Simulation summary

1. trigonal LaAu2ZnAl2 in P-3m1, #164: r2SCAN+D3(BJ) volume 19.8 Å³ per atom
2. trigonal Cd5HgS4Te2 in P3m1, #156: PET-OMat-S (machine-learned potential) shear modulus (Hill average) 15.52 GPa, Young's modulus (Hill average) 41.64 GPa, elastic constant C11 63.62 GPa, elastic constant C12 34.49 GPa, elastic constant C13 30.30 GPa, elastic constant C33 76.18 GPa
3. tetragonal SrPbCl4 in P4/mmm, #123: rSCAN formation energy -2.10 eV per atom
4. wurtzite boron phosphide in P6_3mc, #186: r2SCAN (remark: without LO-TO splitting) highest zone-center phonon 817 cm⁻¹; vs lab value: BP (zinc blende, F-43m): highest zone-centre phonon = 794 cm⁻¹ (300 K, Raman scattering)